First-principles data

| formula | symmetry | system | method | remark | result | observed |
|---|---|---|---|---|---|---|
| tetragonal Hf2FeIr5B2 | #127 | - | PBE | - | volume 13.7 Å³ per atom | - |
| trigonal Cd2MgS2Se | #156 | - | PET-OMAD-S (machine-learned potential) | - | Hill shear modulus 16.07 GPa; isotropic Young's modulus in the Voigt–Reuss–Hill (VRH) scheme 43.93 GPa; elastic constant C11 81.76 GPa; elastic constant C12 44.47 GPa; elastic constant C13 38.81 GPa; elastic constant C33 87.52 GPa | - |
| rhombohedral GaAlP2 | #160 | - | GLLB-SC | - | orientationally averaged effective hole mass (harmonic average) 0.299 mₑ | - |
| monoclinic Pb3Ge | #12 | - | LDA | without LO-TO splitting | ω_max(Γ) 113 cm^-1 | - |
| tetragonal Sr2ZrTiO6 | #87 | - | rigid-ion Morse (force field) | doubtful | energy difference ΔE with respect to the Amm2 phase -23.54 meV/atom | - |
| monoclinic SnGeSi2O8 | #6 | at 7.5 GPa | B3LYP | - | computed bandgap 4.54 eV | - |
| tetragonal GaInAl2N4 | #123 | at 2 GPa | PBEsol | - | electron effective mass m* 0.27 mₑ | - |
| alpha-quartz SiO2 | #152 | - | LDA | doubtful: it includes the strain energy of another functional's geometry | energy difference ΔE with respect to the P6222 phase -11.41 meV/atom | - |
| Bi2S3 | - | free-standing 2D crystal, +3% uniaxial strain along the shortest lattice vector | PBE | - | ionization potential (IP) 6.45 eV | - |
| ZrAs | F-43m | - | revPBE | - | DOS near EF (about ±0.2 eV) 0.717 states/eV per atom; average electron speed at the Fermi level 4.182 10⁵ m/s; energy difference ΔE with respect to the P63/mmc phase 679.6 meV/atom | - |
| orthorhombic CoNi3B2 | #42 | ε_[001] = -1%, uniaxial | WC | - | total magnetic moment per atom 0.13 μB/atom | - |
| trigonal HgZnTe2 | #156 | - | LDA | - | lowest zone-centre optic mode frequency (negative when imaginary) 26.42 cm^-1 | - |
| wurtzite AlAs | #186 | (0001) biaxial strain, ε∥ = +3%, ε⊥ = 0 | PBE+D2 | - | strain energy 21.40 meV/atom; half-trace of the in-plane stress tensor (compression negative) 4.761 GPa | - |
| trigonal Ge11Sn | #156 | - | HSE06 | doubtful: the step to a band edge, which was taken from another method's bands, may not hold here | computed bandgap 0.00 eV | - |
| trigonal AuBiS2 | #156 | - | RPBE | - | computed bandgap 0.00 eV | - |
| cubic RbF | #225 | - | LDA | - | orientationally averaged electronic relative permittivity εr,∞ 2.229; long-wavelength index of refraction (isotropic average) 1.493; optical birefringence (extraordinary minus ordinary) 0.000 | electronic permittivity 1.9 (table mostly at 300 K), refractive index 1.398 (at 589.3 nm, immersion method) |
| cubic Co2FeSi | #225 | - | r²SCAN | - | average electron speed at the Fermi level 8.492 10⁵ m/s; maximum atom-resolved spin moment 3.090 Bohr magnetons | ordered moment 2.6 μB (L2_1 full Heusler, for Fe, 300 K, XMCD at L2) |
| RuOCl2 | - | free-standing 2D crystal, both in-plane lattice constants changed by -1% | PBEsol | - | workfunction 5.69 eV | - |
| trigonal TiCoNi2Al2 | #156 | (0001) in-plane biaxial strain of +3% | PBE | - | DOS near EF (about ±0.2 eV) 0.853 states/eV per atom; strain energy 23.00 meV/atom; half-trace of the in-plane stress tensor (compression negative) 9.583 GPa | - |
| cubic Cu4Zn4AsP3 | #215 | (001) in-plane biaxial strain of -3% | r2SCAN+rVV10 | - | DOS near EF (about ±0.4 eV) 0.064 states/eV per atom; half-trace of the in-plane stress tensor (compression negative) -3.721 GPa | - |
| orthorhombic Ge3C | #31 | - | PBE | - | volume 17.7 Å³ per atom | - |
| monoclinic Ga2NP | #8 | uniaxial strain ∥ [001]: +1.5%, transverse dimensions constant | PBEsol | - | strain energy 1.849 meV/atom; uniaxial stress (+ tensile, − compressive) 3.017 GPa | - |
| trigonal RbAu3Se2 | #164 | - | LDA+SOC | - | computed minimum direct band gap 1.298 eV | - |
| Pb5Ga3 | Pmmm | - | PBE | doubtful: it includes the strain energy of another functional's geometry | E_f 0.07 eV atom⁻¹ | - |